## CsMnBiCl6 (space group P312)
DFT-PBEsol results
largest spin moment on one atom: 4.437 μB

## dysprosium monosulfide (space group Fm-3m), (110) face, 7.8-Å-thick slab
DFT-PBEsol results
remark: not the ground state
largest spin moment on one atom: 4.567 μB

## vacancy-ordered double perovskite rubidium hexabromotitanate(IV), neutral Rb vacancy, supercell of 36 atoms
r2SCAN+D3(BJ)-ATM results
largest spin moment on one atom: 0.038 μB

## La3Cu2BiO8 (space group P4mm)
HISS results
largest spin moment on one atom: 0.021 μB

## LiSr4Fe3O12 (space group Im-3m)
hybrid DFT (HSE06) results
largest spin moment on one atom: 2.908 μB

## CoBr2 (space group P-3m1), sheet, 2 layers
DFT (LDA) results
largest spin moment on one atom: 2.404 μB

## MgMn4O8 (space group C2)
DFT-PBEsol results
largest spin moment on one atom: 3.137 μB

## TiCo2Si, (110) film, slab thickness of about 8 Å
DFT (r2SCAN) results
remark: doubtful
largest spin moment on one atom: 1.011 μB

## Fe3Co2Ni (space group P3m1), (11-20) face, 7.3-Å-thick slab
HISS results
remark: not the ground state
largest spin moment on one atom: 3.319 μB

## α-NiMoO4 (space group C2/m)
PBEsol+U results
largest spin moment on one atom: 1.644 μB
observed: ordered moment 1.45 μB (for Ni, 1.5 K, neutron powder diffraction)

## Ra2LuSbO6 (space group Fm-3m), neutral Lu self-interstitial, supercell of 30 atoms
DFT-PBEsol results
largest spin moment on one atom: 0.072 μB

## FeGaAl (space group I4mm), neutral Al-on-Fe antisite, supercell of 27 atoms
AM05 results
largest spin moment on one atom: 0.276 μB